LiNa<sub>3</sub>H<sub>4</sub> (Pm-3m, cubic) by GGA-PBEsol => average ε<sub>∞</sub> 3.411, directionally averaged long-wavelength refractive index 1.847, optical anisotropy Δn (n<sub>e</sub> − n<sub>o</sub>) 0.000
wurtzite indium(III) nitride, biaxial ε<sub>∥</sub> = -1.2%, (0001) plane by PBE0 => calculated smallest valence-to-conduction band gap at the same k-point 1.423 eV [observed: unstrained InN (P63mc): band gap 0.7 eV (photoluminescence)]
caesium silver antimony chloride double perovskite (Fm-3m, cubic), biaxial ε<sub>∥</sub> = +2.4%, (111) plane by GLLB-SC => calculated smallest valence-to-conduction band gap at the same k-point 3.312 eV
B20 iron monosilicide, at 4.5 GPa by GGA-PBEsol => lattice parameter a 4.380 Å, density 6.636 g/cc, mean nearest-neighbor separation 2.250 Å, distance from iron to the closest atom in its first coordination shell 2.250 Å, distance from iron to the furthest atom in its first coordination sphere 2.687 Å, volume strain ε<sub>V</sub> -1.776 % [observed: FeSi (P213) at ambient pressure: a = 4.483 Å, density 6.1 g/cm³ (300 K)]